formula	symmetry	case	method	remark	result	experiment
tetragonal NiSe	#129	lattice fixed to that of CuSe	rev-vdW-DF2	-	average DOS within approximately ±0.2 eV of the Fermi level 1.439 states/eV per atom; mean Fermi speed 2.711 10⁵ m/s	-
rhombohedral LiCo₃Fe₃Ge₄	#160	(112̄0)-plane biaxial strain: +1%, cell clamped out of plane	PET-OMat-S (machine-learned potential)	-	energy difference ΔE with respect to the unstrained lattice 2.528 meV/atom; mean in-plane normal stress in the tension-positive convention 3.114 GPa	-
orthorhombic MoW₂O₉	#65	-	r2SCAN meta-GGA	-	unit cell dimension a 7.383 angstrom; unit-cell parameter b 12.78 angstrom; cell parameter along the c axis 3.795 angstrom; mass density 5.638 g cm⁻³; mean distance to the closest neighbouring atom 1.898 angstrom; shortest Mo–X distance (X in the first shell) 1.897 angstrom	-
monoclinic TiSi₃O₈	#12	+1.5% equibiaxial strain in (010)	GGA-PBE	-	volume per atom 9 Å3/atom	-
orthorhombic TaNbRu₅Co	#71	[100] axis strained uniaxially by +1.5%	GGA-PBE	-	volume per atom 14 Å3/atom	-
trigonal RbAu₃Se₂	#164	[0001] axis strained uniaxially by +0.75%	WC	-	volume per atom 28 Å3/atom	unstrained RbAu3Se2 (P-3m1): volume 28.17 Å³/atom (diffraction)
tetragonal CoCu₂	#139	-	vdW-DF-cx	-	calculated energy gap 0.0 eV	-
orthorhombic PbH₄	#63	-	GGA-PBE	-	average DOS within approximately ±0.2 eV of the Fermi level 0.186 states/eV per atom	-
rock-salt SrTe	-	(001)-plane biaxial strain: +3%, cell clamped out of plane	GW (G₀W₀@PBE)	-	calculated E_g^dir 3.757 eV	unstrained SrTe (Fm-3m): smallest direct gap 3.6 eV (optical spectroscopy)
orthorhombic Nb₂WVO₈	#35	-	HSEsol	-	calculated energy gap 0.0 eV	-
Ti4FeS8	F-43m	-	r2SCAN meta-GGA	doubtful: it includes the strain energy of another functional's geometry	ΔE_f -1.4 eV/atom	-
trigonal Ga₃P₂As	#156	-	PBEsol+D3	-	C13 43.59 GPa; C33 166.6 GPa; C44 41.64 GPa	-
MnP-type NiSi	-	+2% equibiaxial strain in (001)	GFN1-xTB (tight binding)	doubtful: it relaxed to a cell whose proportions differ from the given one's by over 8%	energy difference ΔE with respect to the unstrained lattice 4.281 meV/atom; mean in-plane normal stress in the tension-positive convention 2.373 GPa	-
monoclinic Ag₃Cu₂NiSn₂	#6	-	PET-OMat-S (machine-learned potential)	-	bulk modulus 86 GPa	-
Ga2AlAs3	P3m1	-	GGA-PBE	-	directionally averaged hole effective mass (harmonic mean) 0.119 mₑ	-
normal spinel Mg₂TiO₄	-	-	AM05	doubtful	directionally averaged hole effective mass (harmonic mean) 1.749 mₑ	-